First-principles data

A (010)-oriented surface of Al3P2As [Imm2, orthorhombic] (17.6 Å thin film) was studied in PBEsol, where its E_vac − E_CBM equals 4.62 eV. Within PBEsol, Y substituting for Hf in HfNbO4 [P-4m2] (1 in 4) is found to have a density of states N(E) averaged over approximately EF ± 0.4 eV of 0.393 states/eV per atom. Within PBE, cobalt replacing copper (site 1 of 2) in AlInCu2S4 [I-4, tetragonal] (substituted fraction x = 1/8) is found to have a cell length a of 5.468 Å, a lattice parameter c of 10.86 Å, a ⟨d⟩ from the doped site to its 4 NNs of 2.267 Å and a lattice volume change on a per-atom basis of -0.089 %. cubic Laves phase Cr2Nb was studied in PBE (remark: doubtful), where its density of states N(E) averaged over approximately EF ± 0.4 eV equals 1.013 states/eV per atom. A 2D sheet of 2H-niobium disulphide [P63/mmc, hexagonal] (4-layer stack) was studied in PBE+D3(BJ), where its mean nearest-neighbour (NN) spacing equals 2.467 Å, its vertical height h between the lowest and highest atoms equals 21.11 Å and its average layer-to-layer distance equals 5.990 Å. Mercury replacing silver in chalcopyrite AIS [I-42d, tetragonal] (substituted fraction x = 1/8) was studied in PBEsol, where its substitutional energy equals 0.70 eV. A neutral titanium-site vacancy in titanium(IV) sulfide [P-3m1, trigonal] (cell size N_atoms = 27) was studied in GFN1-xTB (tight binding) (remark: doubtful: it relaxed to a cell whose proportions differ from the given one's by over 8%), where its density of states N(E) averaged over approximately EF ± 0.4 eV equals 0.633 states/eV per atom. Within HSE03, 2H-gallium(III) phosphide is found to have a computed maximum bandgap in the neighbourhood of the Fermi energy of 1.947 eV and a computed energy gap between occupied and unoccupied states of 1.947 eV. As measured, GaP (P63mc) has a band gap of 2.19 eV (nanostructure, film, 10 K, photoluminescence excitation). AlGa3In2N6 [P3m1, trigonal] was studied in HSE06@PBE, where its computed maximum bandgap in the neighbourhood of the Fermi energy equals 1.527 eV and its computed energy gap between occupied and unoccupied states equals 1.527 eV. Within PBE0@PBE, a (010)-oriented surface of AlIn2P2Sb [Imm2, orthorhombic] (8.5 Å thin film) is found to have a computed minimum direct band gap of 2.044 eV. A neutral lithium-on-tin antisite in Sn4RuLi [I4/mcm, tetragonal] (cell size N_atoms = 24) was studied in PBE, where its density of states N(E) averaged over approximately EF ± 0.4 eV equals 0.438 states/eV per atom. Within RPBE, a (010)-oriented surface of PdPtSi2 [Pmn21, orthorhombic] (16.7 Å thin film) is found to have a work function of 4.77 eV.